tetragonal YNbO4 (I41/a), +1.6% biaxial strain in the (001) plane
functional: r2SCAN-L
theoretical lowest direct bandgap: 3.995 eV
expt.: unstrained YNbO4 (C2/c): band gap = 4.1 eV

zinc-blende BeO, (001) plane strained biaxially by +3%
functional: r2SCAN meta-GGA
density: 2.930 g cm⁻³
mean nearest-neighbour (NN) spacing: 1.665 angstrom
distance from beryllium to the closest atom in its first coordination shell: 1.665 angstrom
maximum first-shell Be–neighbour separation r_max: 1.665 angstrom
relative change in the (001) interplanar spacing: -2.703 %
expt.: unstrained BeO (α, P63mc): density = 3.01 g/cm³

BaHfN₂ (I4̄2d)
functional: GGA-PBEsol
CBM effective mass: 0.35 m0

Cu₂O (Pn3̄m), +2.25% uniaxial strain parallel to [111]
functional: rigid-ion Morse (force field)
average volume per atom: 13.0 Å3/atom
expt.: unstrained Cu2O (Pn-3m): volume = 12.97 Å³/atom (diffraction)

K₂AgSb (Cmcm)
functional: GGA-PBEsol
average volume per atom: 33.1 Å3/atom
expt.: K2AgSb (C2221): volume = 33.97 Å³/atom (diffraction)

TaGa₂Al (I4/mmm)
functional: GGA-PBEsol
bulk resistivity × MFP, directional mean: 39.81 10⁻¹⁶ Ω m²
ρλ perpendicular to the c-axis: 52.50 10⁻¹⁶ Ω m²
(ρλ)_c: 26.84 10⁻¹⁶ Ω m²
ν (Hill average): 0.217
v_L (polycrystal): 5.335 km/s
polycrystalline shear wave velocity: 3.206 km/s

γ-TeO₂ (P2₁2₁2₁)
functional: r2SCAN meta-GGA
theoretical bandgap energy: 3.49 eV
expt.: TeO2 (amorphous): optical gap = 3.37 eV

ZnLaPt₂Al₂ (P3̄m1), lattice parameters set to MgLaPt₂Al₂ values
functional: DFT-LDA
D(E) averaged from about 0.2 eV below to about 0.2 eV above E_F: 0.529 states/eV per atom

MoPd₃ (I4/mmm)
functional: GGA-PBEsol
D(E) averaged from about 0.2 eV below to about 0.2 eV above E_F: 0.754 states/eV per atom
average band velocity magnitude at E_F: 3.791 10⁵ m/s
arithmetic mean of the Voigt and Reuss shear moduli: 105.3 GPa
polycrystalline Young's modulus (Hill): 276.1 GPa
C11: 332.9 GPa
C12: 212.3 GPa

InGa₃P₄ (P3m1)
functional: PET-OMat-S (machine-learned potential)
remark: without LO-TO splitting
highest Γ-point phonon frequency: 366 cm^-1

Al₃InS₆ (R3)
functional: DD-PBE0
theoretical bandgap energy: 3.13 eV

TaRhCo (P6₃/mmc)
functional: HSE06 hybrid DFT
theoretical bandgap energy: 0.00 eV

B20 RuGe, +1% uniaxial strain parallel to [111]
functional: PET-OMat-S (machine-learned potential)
energy relative to the unstrained structure: 1.121 meV/atom
uniaxial normal stress (compression negative): 2.405 GPa

Au₂AgSi (R3̄m)
functional: BEEF-vdW
formation energy per atom: 0.12 eV per atom

MnPt₃ (Pm3̄m), lattice parameters set to MnFe₃ values
functional: GGA-PBEsol
lowest zone-center optical phonon frequency (negative if imaginary): 239.7 cm^-1

TaVCSe₂ (P3m1), lattice parameters set to TaNbCSe₂ values
functional: HSE06+D3(BJ)
lowest zone-center optical phonon frequency (negative if imaginary): 108.0 cm^-1

Mg2NiPd (Fm-3m), on the lattice of Mg2NiCu
functional: DFT-LDA
lowest zone-center optical phonon frequency (negative if imaginary): 141.5 cm^-1

MoGeC₂ (P3m1)
functional: DFT-LDA
D(E) averaged from about 0.2 eV below to about 0.2 eV above E_F: 0.414 states/eV per atom

Y₄AlGa₃O₁₂ (P1̄)
functional: MACE-MPA-0+D3(BJ) (machine-learned potential)
polycrystalline shear wave velocity: 3.958 km/s
Debye temperature derived from elastic moduli: 591.8 K

Hg₄S₃Se (R3m)
functional: DFT-LDA
theoretical bandgap energy: 0.00 eV

Ba3SrZnCd (Amm2)
functional: r2SCAN+SOC
average volume per atom: 43.8 Å3/atom

LuZr₃In₂ (P3̄m1)
functional: optB88-vdW
formation energy per atom: -0.23 eV per atom

NbVMn₂ (Fm3̄m)
functional: r2SCAN meta-GGA
remark: doubtful: a missing or small moment may come from starting with too little spin, or none
average volume per atom: 12.9 Å3/atom

SrNi2SiGe (Fmm2)
functional: PBEsol+DMFT
theoretical bandgap energy: 0.00 eV

Al₄ZnGa (P4/mmm)
functional: SevenNet-0 (machine-learned potential)
C11: 82.48 GPa
C12: 60.38 GPa
C13: 52.04 GPa
C33: 76.90 GPa
C44: -10.66 GPa

VPt₃Zn₂ (P4/mmm)
functional: DFT-LDA
D(E) averaged from about 0.2 eV below to about 0.2 eV above E_F: 0.523 states/eV per atom

Rb₃Cr₃Se₅S (Cm)
functional: GGA-PBEsol
bulk modulus B_0: 50 GPa

TiTaNb₂Ge₂ (P4mm)
functional: GGA-PBEsol
formation energy per atom: -0.45 eV per atom

PbZn₄SSe₄ (R3m), lattice parameters set to CdZn₄SSe₄ values
functional: GGA-PBEsol
remark: without LO-TO splitting
highest Γ-point phonon frequency: 322 cm^-1

InAl₃N₃As (R3m), (0001) plane strained biaxially by +1.5%
functional: GGA-PBEsol
D(E) averaged from about 0.2 eV below to about 0.2 eV above E_F: 0.147 states/eV per atom
⟨σ_∥⟩ (tension positive): 2.556 GPa

Sc₂Al₃Ge (R3̄m)
functional: r2SCAN meta-GGA
ρ(300 K): 17.1 μΩ-cm

Mg2Zn3O5 (I-4m2), at 6 GPa
functional: PET-OMAD-S+D3(BJ) (machine-learned potential)
average lattice thermal conductivity at room temperature: 21.78 W/m-K
lattice thermal conductivity perpendicular to the c axis at room temperature: 26.36 W/m-K
isotopically pure lattice thermal conductivity κ_pure at room temperature, averaged over x, y and z: 23.13 W/m-K